DFT results

InNbO4 (indium niobate) (C2/m, #12)
functional: r2SCAN shifted to the HSE06 gap
refractive index at long wavelengths: 1.99
electronic permittivity: 3.96
refractive index at 589 nm: 2.04
birefringence at long wavelengths: 0.065
birefringence at 589 nm: 0.070
Abbe number: 31

Mg3CrH8 (P212121, #19)
functional: r2SCAN
mean electron mass: 3.30 electron masses

Sr4AlGe3 (Pmm2, #25)
functional: r2SCAN
colour CIELAB (L*): 70
colour CIELAB (a*): -5
colour CIELAB (b*): -2
colour CIELAB (C*): 5

C12H15N3S2 (Cc, #9)
functional: r2SCAN+rVV10
bulk over shear modulus: 2.03
longitudinal sound speed: 3.67 km/s
transverse sound speed: 2.00 km/s
mean sound speed: 2.23 km/s
Debye temperature: 313 K
minimum lattice thermal conductivity: 0.95 W/(m K)

Ba6Pd2Pt (Pnnm, #58)
functional: r2SCAN
electrons per atom (filled shells, Ba 5p): 6.0
band centre from the Fermi level (filled shells, Ba 5p): -14.20 eV
electrons per atom (filled shells, Pd 4d): 9.7
band centre from the Fermi level (filled shells, Pd 4d): -2.75 eV
electrons per atom (filled shells, Pt 5d): 9.5
band centre from the Fermi level (filled shells, Pt 5d): -2.97 eV

LaY3B24 (P4/mmm)
functional: r2SCAN
states at the Fermi level per eV per atom of its element (La 5d): 0.29
states at the Fermi level per eV per atom of its element (La 4f): 0.16
states at the Fermi level per eV per atom of its element (Y 4d): 0.39
states at the Fermi level per eV per atom of its element (B 2p): 0.061

CsYHgSe3 (Cmcm, #63)
functional: r2SCAN+rVV10
electron density of states mass: 0.29 m_e
effective density of conduction states at 300 K: 4e+18 per cm³
distance to the next conduction band: 0.73 eV
hole mass: 0.69 m_e
hole density of states mass: 1.1 m_e
effective density of valence states at 300 K: 2.7e+19 per cm³

C10H14CoN8O2 (C2/m, #12)
functional: r2SCAN+rVV10
distance to the next valence band of its spin: 0.11 eV

Ag3AuZn (C2/m, #12)
functional: r2SCAN
interband ε2 (3 eV): 4.5
interband ε2 (5 eV): 3.9

Mn2CoGe (P4/mmm, #123)
functional: r2SCAN
magnetisation: 1.95 T
spin polarisation at Fermi level: 39 %
expt.: Mn2CoGe (F-43m): saturation moment per atom 0.7475 μB (polycrystal, 5 K, SQUID)

HfFeSi (Pnma, #62)
functional: r2SCAN
sizes of spin moments (with spin-orbit coupling, Fe): 2.25 μB
net spin moment (with spin-orbit coupling): 2.01 μB per formula unit

Zn5Al2S8 (I-4m2)
functional: r2SCAN
electron density of states mass: 0.24 m_e
effective density of conduction states at 300 K: 3e+18 per cm³
distance to the next conduction band: 0.30 eV
hole mass: 1.6 m_e
hole density of states mass: 2.9 m_e
effective density of valence states at 300 K: 1.2e+20 per cm³